Computed values

PET-OMAD-S+D3(BJ) (machine-learned potential) predicts that In7N2PAs4 (space group Imm2) has a volume of 23 Å³ per atom.
HSE06 predicts that scheelite-type YVO4 (+1.2% equibiaxial strain in (100)) has a volume of 12 Å³ per atom. Experimentally, unstrained YVO4 (I41/amd) has a volume of 13.28 Å³/atom (diffraction).